Calculated properties

crystal & space group & functional & remark & longitudinal speed of sound in a polycrystal [km/s] & transverse speed of sound in a polycrystal [km/s] & elastic Debye temperature [K] & expt. \\
\hline
Al5AsSb4 & Cm & PBEsol & - & 4.837 & 2.710 & 296.4 & - \\
Ta3Pt & Pm-3n & MACE-MPA-0 (machine-learned potential) & - & 4.982 & 2.421 & 314.5 & - \\
EuScZn4 & Pmmm & HSE06 & - & 3.820 & 2.225 & 270.0 & - \\
Al4Ga2SbAs5 & R3 & PBEsol & - & 5.180 & 2.922 & 336.8 & - \\
L12 titanium trialuminide & Pm-3m & PBEsol & - & 7.813 & 4.644 & 615.4 & TiAl3 (I4/mmm): Debye temperature 681 K (single crystal, 295 K, from elastic constants, ultrasonic velocities) \\
Li4Ag4Se3S & Cm & PBEsol & - & 3.521 & 1.689 & 212.5 & - \\
Mn3W3Si2 & R32 & PBEsol & - & 6.002 & 3.170 & 452.1 & - \\
TaV2Mo3 & Cmmm & PBEsol & - & 5.719 & 2.735 & 372.7 & - \\
Ti2TaMo3 & Cmm2 & PBEsol & - & 5.361 & 2.518 & 335.9 & - \\
Ti3NbAl2Ru6 & C2/m & PBEsol & - & 6.639 & 3.617 & 497.9 & - \\
MoAu2 & Fd-3m & EAM (force field) & doubtful: the cell is unstable against strain in DFT & 4.613 & 2.111 & 274.9 & - \\
Cs5Rb3Te4 & Pm & PBEsol & - & 2.023 & 0.986 & 90.52 & - \\
Al2GaBAs4 & Pmm2 & PBEsol & - & 5.752 & 3.318 & 401.4 & - \\
La2NiRhGe6 & Amm2 & PBEsol & - & 4.727 & 2.547 & 318.1 & - \\
Cu5NiSn3Sb3 & R3 & PBEsol & - & 4.210 & 2.128 & 269.6 & - \\
Hf2Zr3TaCu2 & I4mm & PBEsol & - & 4.265 & 2.110 & 265.3 & - \\
SrCaPb2TeSe2S & Pm & PBEsol & - & 3.687 & 2.080 & 224.8 & - \\
Nb6TeSe & Pm-3 & PBEsol & - & 5.700 & 3.092 & 398.0 & - \\
LiHfRhGe & F-43m & PET-MAD-S 1.6 (machine-learned potential) & - & 4.403 & 2.035 & 276.8 & - \\
Ca2HfZrSb2P2 & P2/m & PBEsol & - & 4.667 & 2.677 & 307.7 & - \\
Mg2LaYZn4In2 & C222 & PBEsol & - & 4.318 & 2.388 & 286.7 & - \\
ZrAl7 & Fm-3m & PBEsol & - & 6.455 & 3.364 & 437.0 & - \\
MgZnZr2Rh2 & Imma & PBEsol & - & 5.032 & 2.699 & 351.2 & - \\
TiNi2Pt2 & C2/m & PBEsol & - & 4.974 & 2.408 & 341.2 & - \\